Simulation summary

Mg2CdZn2S5 (I-4m2)
functional: HSE06
unit-cell parameter a: 3.960 Å
unit-cell parameter c: 28.17 Å

monoclinic iron cobalt phosphide FeCoP4 (#10), C-on-P substitution (C(P)) (next to 2 Co, 1 Fe and 1 P), 1 out of 16
functional: r²SCAN
unit-cell parameter a: 4.851 Å
cell parameter along the b axis: 2.754 Å
unit-cell parameter c: 5.566 Å
mean dopant–neighbour distance over the 4 closest atoms: 2.085 Å
relative change in volume per atom: -3.292 %

tetragonal ScTiCu4Al2 intermetallic (#123), Si-on-Al substitution (Si(Al)) (14-fold site), 1 out of 8
functional: r²SCAN
unit-cell parameter a: 4.269 Å
unit-cell parameter c: 6.084 Å
mean dopant–neighbour distance over the 14 closest atoms: 2.806 Å
relative change in volume per atom: -0.666 %

orthorhombic scandium telluride Sc7Te (#63), P-on-Te substitution (P(Te)), 1 out of 4
functional: r²SCAN
unit-cell parameter a: 3.635 Å
cell parameter along the b axis: 11.49 Å
unit-cell parameter c: 18.37 Å
mean dopant–neighbour distance over the 11 closest atoms: 3.023 Å
relative change in volume per atom: -1.631 %

rhombohedral ZnLaPS (#166)
functional: HSE06
unit-cell parameter a: 4.368 Å
unit-cell parameter c: 33.85 Å
mass per unit volume: 4.763 g/cm^3
average nearest-neighbor distance: 2.592 Å
minimum atomic pair distance r_min: 2.458 Å

CrV2S4 (P-1), I substituting for S (5-fold site), 1 in 16
functional: PBEsol
unit-cell parameter a: 3.199 Å
cell parameter along the b axis: 5.820 Å
unit-cell parameter c: 6.382 Å
mean dopant–neighbour distance over the 5 closest atoms: 2.659 Å
relative change in volume per atom: 3.277 %

tetragonal In3CuP2S2 (#115)
functional: r²SCAN
unit-cell parameter a: 4.084 Å
unit-cell parameter c: 11.25 Å

orthorhombic CaNbIr2Zn intermetallic (#22)
functional: r²SCAN
unit-cell parameter a: 5.830 Å
cell parameter along the b axis: 5.828 Å
unit-cell parameter c: 11.22 Å
mass per unit volume: 10.15 g/cm^3
average nearest-neighbor distance: 2.674 Å
mean interatomic distance between zinc and its 4 nearest neighbouring atoms: 2.575 Å

Ba3Pd7In2, (100) film, about 14 Å thick (on the ordered crystal's own axes)
functional: PBEsol
remark: doubtful: a label or description may not fit the structure that was computed
unit-cell parameter a: 5.772 Å
cell parameter along the b axis: 9.372 Å
average nearest-neighbor distance: 2.823 Å
separation of the outermost nuclei along the surface normal: 12.96 Å

Ta4AuC2As (P-6m2), Si substituting for As, 1 in 4
functional: r²SCAN
unit-cell parameter a: 3.245 Å
unit-cell parameter c: 12.66 Å
mean dopant–neighbour distance over the 6 closest atoms: 2.627 Å
relative change in volume per atom: -0.364 %

orthorhombic perovskite zinc metagermanate, Pt-on-Ge substitution (Pt(Ge)), 1 out of 8
functional: HSE06
unit-cell parameter a: 5.091 Å
cell parameter along the b axis: 7.343 Å
unit-cell parameter c: 5.015 Å
mean dopant–neighbour distance over the 6 closest atoms: 1.991 Å
relative change in volume per atom: 1.395 %

orthorhombic TiMoAuAl intermetallic (#47)
functional: r²SCAN
unit-cell parameter a: 3.423 Å
cell parameter along the b axis: 4.108 Å
unit-cell parameter c: 4.429 Å

tetragonal VMoRu intermetallic (#129), Fe-on-vanadium substitution (Fe(V)), 1 out of 8
functional: r²SCAN
unit-cell parameter a: 3.034 Å
unit-cell parameter c: 9.237 Å
mean dopant–neighbour distance over the 8 closest atoms: 2.647 Å
relative change in volume per atom: -0.275 %

monoclinic VMn2PO7 (#8), Zn-on-Mn substitution (Zn(Mn)), 1 out of 8
functional: r²SCAN
unit-cell parameter a: 6.433 Å
cell parameter along the b axis: 8.557 Å
unit-cell parameter c: 4.802 Å
mean dopant–neighbour distance over the 6 closest atoms: 2.133 Å
relative change in volume per atom: -0.519 %

monoclinic tin zirconium fluoride Sn2ZrF8 (#12), Bi-on-Sn substitution (Bi(Sn)), 1 out of 6
functional: rVV10
unit-cell parameter a: 10.56 Å
cell parameter along the b axis: 7.652 Å
unit-cell parameter c: 5.010 Å
mean dopant–neighbour distance over the 5 closest atoms: 2.489 Å
relative change in volume per atom: 1.870 %

rhombohedral Sb2Se2Te (#160), Zr-on-Sb substitution (Zr(Sb)) (next to 6 Se), 1 out of 14
functional: r²SCAN+rVV10
unit-cell parameter a: 4.144 Å
unit-cell parameter c: 29.20 Å
mean dopant–neighbour distance over the 6 closest atoms: 2.730 Å
relative change in volume per atom: 0.022 %

tetragonal TiAu2Al intermetallic (#123)
functional: r²SCAN
unit-cell parameter a: 3.072 Å
unit-cell parameter c: 6.980 Å
mass per unit volume: 11.82 g/cm^3
average nearest-neighbor distance: 2.750 Å
minimum atomic pair distance r_min: 2.712 Å

cubic lithium copper titanium telluride LiCu3TiTe4 (#215), Cd-on-Li substitution (Cd(Li)), 1 out of 4
functional: r²SCAN
unit-cell parameter a: 6.122 Å
mean dopant–neighbour distance over the 4 closest atoms: 2.789 Å
relative change in volume per atom: 1.757 %

hexagonal Hf3Pd2CuZn3 intermetallic (#189)
functional: r²SCAN
unit-cell parameter a: 7.108 Å
unit-cell parameter c: 3.380 Å

tetragonal tungsten hemiboride (#140), Ni-on-W substitution (Ni(W)), 1 out of 16
functional: r²SCAN
unit-cell parameter a: 5.543 Å
unit-cell parameter c: 4.719 Å
mean dopant–neighbour distance over the 15 closest atoms: 2.729 Å
relative change in volume per atom: -1.476 %

tetragonal WFeO4Cl (#129)
functional: r²SCAN+rVV10
remark: not the ground state
unit-cell parameter a: 6.671 Å
unit-cell parameter c: 5.261 Å
observed: a = 6.677, c = 5.27 Å (diffraction)

orthorhombic strontium palladium indium arsenide Sr2Pd4InAs3 (#21), Co-on-Pd substitution (Co(Pd)) (site 1 of 3), 1 out of 12
functional: r²SCAN
unit-cell parameter a: 6.144 Å
cell parameter along the b axis: 6.158 Å
unit-cell parameter c: 10.79 Å
mean dopant–neighbour distance over the 4 closest atoms: 2.454 Å
relative change in volume per atom: -0.915 %

monoclinic Ni3AgSn2Bi intermetallic (#8)
functional: r²SCAN
unit-cell parameter a: 12.28 Å
cell parameter along the b axis: 4.195 Å
unit-cell parameter c: 5.068 Å
mass per unit volume: 9.695 g/cm^3
average nearest-neighbor distance: 2.579 Å
∠(a, c) of the conventional cell: 106.6 °

hP12-tungsten diboride (#194)
functional: r²SCAN
unit-cell parameter a: 3.013 Å
unit-cell parameter c: 13.94 Å
observed: a = 2.985, c = 13.878 Å (W2B5 type, arc-melted, X-ray powder diffraction)